SrAs2Sc2O7 (R32) / r²SCAN+D3(BJ) / minimum optical phonon frequency ω_min at the Γ point (imaginary modes negative) 40.42 1/cm / mean electronic dielectric constant ε∞ 3.136 / direction-averaged n(0) 1.771 / optical birefringence (extraordinary minus ordinary) -0.083
LaInAlGe2 (P3m1) / PET-OMAD-S (machine-learned potential) / Voigt–Reuss–Hill shear modulus 26.44 GPa / polycrystalline Young's modulus (Hill) 69.56 GPa / elastic stiffness coefficient c11 92.39 GPa / elastic stiffness coefficient c12 46.32 GPa / elastic stiffness coefficient c13 48.16 GPa / elastic stiffness coefficient c33 96.10 GPa
VCr2W3Pt6 (C2/m) / PET-OMat-S (machine-learned potential) / compression modulus 216 GPa
NaRbBi2O4 (C2) / r²SCAN / cell volume per atom 20.2 Å^3/atom
CsSrTlCl6 (P312) / G0W0+BSE / Eb^exc of the direct-exciton ground state 2.056 eV / optical gap (lowest bright exciton) 3.783 eV / n at 589 nm including e–h interaction 1.663
Au2Ag (I4/mmm) / r²SCAN / cell volume per atom 17.6 Å^3/atom
NaSr2AgCl6 (R3) / PBEsol / minimum optical phonon frequency ω_min at the Γ point (imaginary modes negative) 50.75 1/cm / mean electronic dielectric constant ε∞ 2.968 / direction-averaged n(0) 1.723 / optical birefringence (extraordinary minus ordinary) -0.010
RbHgInBr6 (P312) / PET-OMat-S+D3(BJ) (machine-learned potential) / cell volume per atom 36.2 Å^3/atom
Pt4NiPd3Si4 (I-42m) / mBEEF (remark: doubtful: it includes the strain energy of another functional's geometry) / ΔE_mix vs. P4/nmm PtNiSi and P4/nmm PtPdSi 9.713 meV/atom
W3Fe (R-3m) / HSE06 / cell volume per atom 15.1 Å^3/atom
Y2SSeH2 (P-3m1) / WC / hole effective mass (harmonic mean over directions) 0.224 mₑ
Fe2Ni2Al (R-3m) / HSE06 / E_f -0.31 eV/atom
Cd3Hg2S4Te (Imm2), (100) biaxial strain, ε = -1.5% / r²SCAN / minimum optical phonon frequency ω_min at the Γ point (imaginary modes negative) 12.29 1/cm
Ag2InGaSeTe3 (P1), at p = 2 GPa / PBEsol / cell volume per atom 28.8 Å^3/atom
Hf2GaBi3 (P-4m2), (001) biaxial strain, ε = -1.5% / r²SCAN / cell volume per atom 23.6 Å^3/atom
ZrTiSe4 (P2/m), (100)-plane biaxial strain: +3%, cell clamped out of plane / r²SCAN+D3(BJ) / minimum optical phonon frequency ω_min at the Γ point (imaginary modes negative) -52.10 1/cm
Mn5Fe3N2 (I4/mmm) / r²SCAN / cell volume per atom 11.9 Å^3/atom
chalcopyrite magnesium silicon diphosphide (I-42d), ε = +2% along [110], all other strain components zero / HSE06 / calculated minimum direct band gap 1.989 eV [experiment: unstrained MgSiP2 (I-42d): band gap = 2.2 eV]
NaCl-type cadmium(II) selenide / MS2 / DOS within ~0.2 eV of EF 0.234 states/eV per atom / average vF 3.456 10⁵ m/s
Y4N2S2Se (C2/m) / PET-OMat-S (machine-learned potential) / compression modulus 75 GPa
TaInS2 (P-6m2), [0001] axis strained uniaxially by -1.2% / WC / calculated Eg 0.00 eV
SrCa2Mg6N6 (P-31m) / LMBJ / hole effective mass (harmonic mean over directions) 0.754 mₑ
SnGe7 (R3) / HSE06 / DOS within ~0.2 eV of EF 0.131 states/eV per atom
HfZr3S3Se5 (P3m1) / HSE06+D3(BJ) / effective mass of electrons 0.50 mₑ
In6Al2Sb5As3 (Cm) / r²SCANh / calculated minimum direct band gap 0.659 eV
Mg2LaYNi4Ga4 (C2/m) / vdW-DF3-opt2 / DOS within ~0.4 eV of EF 0.629 states/eV per atom
HfW2VC4 (P4/mmm), on the lattice of HfTa2VC4 / HISS / DOS within ~0.2 eV of EF 0.340 states/eV per atom
LiAg3Sr4As4 (I-42m) / LDA / highest Γ-point phonon frequency of the simulation cell 366.6 1/cm / ΔE_mix vs. P4/nmm LiSrAs and P4/nmm AgSrAs -6.430 meV/atom
TiNbWAl (P4mm), at p = 7.5 GPa / r²SCAN / cell length a 3.237 Å / lattice parameter c 6.032 Å / ρ_calc 9.239 g/cm³ / avg. NN distance rNN 2.722 Å / shortest bond length from Al to its first coordination sphere 2.746 Å / maximum first-shell bond length around aluminum 3.237 Å
CsRbLi2Te2 (P4mm) / AM05 / cell volume per atom 34.0 Å^3/atom
HgF (I4/mmm), at 2 GPa / HSE06+D3 / cell length a 3.627 Å / lattice parameter c 10.99 Å / ρ_calc 10.08 g/cm³ / relative change in volume ΔV/V0 -5.763 % [experiment: HgF (D3_1 type, I4/mmm) at ambient pressure: a = 3.67, c = 10.9 Å; HgF (I4/mmm) at ambient pressure: density = 8.73 g/cm³]
Hg2Zn3S3Se2 (R3m) / PET-OMat-S (machine-learned potential) / minimum optical phonon frequency ω_min at the Γ point (imaginary modes negative) 22.66 1/cm / Tr(κL)/3 at room temperature 1.101 W/(m K) / basal-plane (⊥ c) lattice thermal conductivity at room temperature 1.395 W/(m K) / phonon thermal conductivity along the c-axis at room temperature 0.511 W/(m K) / κl,avg (300 K, no isotope scattering) 1.114 W/(m K)